First-principles data

Ca3PClIBr (Pmmm) | PBEsol (remark: doubtful) | mean clamped-ion dielectric constant 5.377 | zero-frequency electronic refractive index (directional average) 2.319
α-quartz GeO2 (P3_121), point defect Se(O), Se doping level: 2.08% | r²SCAN+rVV10 (remark: doubtful: the cell isn't fully relaxed) | calculated maximum gap around the Fermi energy 2.543 eV | calculated energy gap between occupied and unoccupied states 2.543 eV; vs experiment: undoped GeO2 (hexagonal, quartz type, P3121): band gap = 6.6 eV
TiIrGe (Pnma), (001) slab, 14.7 Å thick film | HSE06 | calculated energy band gap 0.00 eV; vs experiment: bulk TiIrGe (Pnma): band gap = 0 eV (a metal, no gap)
Nb3W2Mo4 (P-3m1), (10-10) surface, 3.9 Å film | r²SCAN+SOC (remark: doubtful) | DOS near E_F (about ±0.2 eV) 0.865 states/eV per atom
Ta4Ga2N (Pbam), (100) slab, 3.6 Å thick film | r²SCAN | DOS near E_F (about ±0.2 eV) 1.066 states/eV per atom
Ti2ZnO (Cmcm), (001) slab, 4.1 Å thick film | PBEsol | DOS near E_F (about ±0.2 eV) 0.937 states/eV per atom
VMnRuZn (F-43m), point defect Mo(Ru), sublattice concentration 1/8 | PBEsol+DMFT | largest long-lived d-shell local moment in the paramagnetic state 2.354 μB | largest instantaneous d-electron local moment 2.893 μB
Fe4Al3 (I4/mmm), (101) slab, 8.7 Å thick film | PBEsol | vacuum work function 4.25 eV
Pt2SnSi2 (P6_3/mmc), point defect As(Sn), sublattice concentration 1/8 | MACE-MPA-0 (machine-learned potential) | substitutional energy 0.51 eV
Ca2MnBr6 (C2/m) | SCAN (remark: doubtful) | harmonic mean of the directional hole effective masses 1.158 m0
BaO2F (R3m) | HSE06 | DOS near E_F (about ±0.4 eV) 0.724 states/eV per atom
Pd4Au5 (Immm), (010) slab, 8.5 Å thick film | r²SCAN | γ_surf 1.58 J m⁻²
Ge3Sb2SeTe5 (P1) | HSE06 (remark: doubtful) | DOS near E_F (about ±0.4 eV) 0.200 states/eV per atom
NbZn2Ga (P4/mmm), point defect Vac(Ga)^×, vs. pure elements, 32 atoms/cell | PET-MAD-S 1.6 (machine-learned potential) | E_form 1.85 eV
Ga4BAs5 (R3m), neutral As vacancy (site 3 of 5), 70-atom cell | HSE06 (remark: doubtful: the k-mesh, or the interpolation on it, may be too coarse) | calculated energy gap between occupied and unoccupied states 0.062 eV
Pb7Se3Te4 (P1), point defect Vac(Te)^× (site 1 of 4), vs. pure elements, 42 atoms/cell | PBEsol (remark: doubtful: it relaxed to a cell whose proportions differ from the given one's by over 8%) | E_form 2.04 eV
Sc8As3SeS4 (R-3m), point defect Te(S) (site 1 of 2), sublattice concentration 1/8 | HISS | DOS near E_F (about ±0.4 eV) 0.339 states/eV per atom
beta-NiB4O7 | HSE06 | calculated energy gap between occupied and unoccupied states 4.740 eV | maximum spin magnetic moment on a single atom 1.749 μB
Sr2Ag3AlSn4 (P-4m2), point defect Vac(Ag)^× (5-fold site), supercell size: 30 atoms | HSE06 | DOS near E_F (about ±0.4 eV) 0.263 states/eV per atom
Ti3V2C5 (C2/m) | r²SCAN | V/N 9.6 Å^3/atom
XA-type Mn2FeAl | MACE-MPA-0 (machine-learned potential) (remark: without LO-TO splitting) | maximum zone-center phonon frequency (no LO-TO splitting) 304 cm-1
Nb5WC3 (P3m1), vanadium-on-W substitution, sublattice concentration 1/4 | HSE06 | substitutional energy -0.62 eV
Ca3TaN3 (Cmcm), (001) slab, 10.2 Å thick film | N12 | electron affinity χ 2.16 eV
Cu3Sn (P6_3/mmc), point defect Pb(Cu), sublattice concentration 1/18 | SevenNet-l3i5 (machine-learned potential) | substitutional energy 1.38 eV
vacancy-ordered double perovskite Rb2SnCl6 (Fm-3m), Sr substituting for Rb, 1 in 8 | PBEsol+D3(BJ) (remark: doubtful: the moment doesn't fit the electron count, so bands are partly filled on this k-mesh) | total spin moment per cell 0.750 μB | maximum spin magnetic moment on a single atom 0.226 μB
CoNi2 (C2/c), (100) slab, 8.0 Å thick film | PBEsol | vacuum work function 5.20 eV
Ca2Pt3PdSi4 (C222), point defect Si(i)^×, vs. pure elements, 30 atoms/cell | PBEsol (remark: doubtful) | E_form 2.03 eV
Co3Ni2 (R-3m) | MACE-MPA-0 (machine-learned potential) | single-crystal elastic constant C44 88.33 GPa | VRH Poisson's ratio 0.289 | aggregate compressional wave velocity V_P 6.156 km/s | transverse sound velocity v_t of the polycrystalline aggregate 3.355 km/s | θ_D from the mean sound velocity 502.2 K
SrCaCu2F8 (I-4), point defect In(Cu) (site 2 of 2), sublattice concentration 1/8 | r²SCAN | average distance from the dopant site to its 4 nearest neighbors 2.027 Å | relative change in volume per atom 0.214 %
BZrN2Cl (I-4m2), (100) slab, 7.8 Å thick film | r²SCAN | VBM depth below vacuum 6.65 eV
Ir8In (I4/mmm), (100) surface, 8.2 Å film | HSE06 | vacuum work function 4.67 eV
Zr2Pd4ZnAl (P-3m1), (10-10) slab, 3.7 Å thick film | r²SCAN | mean NN distance 2.567 Å | vertical distance between the film's topmost and bottommost nuclei 2.894 Å | shortest nearest-neighbor distance 2.539 Å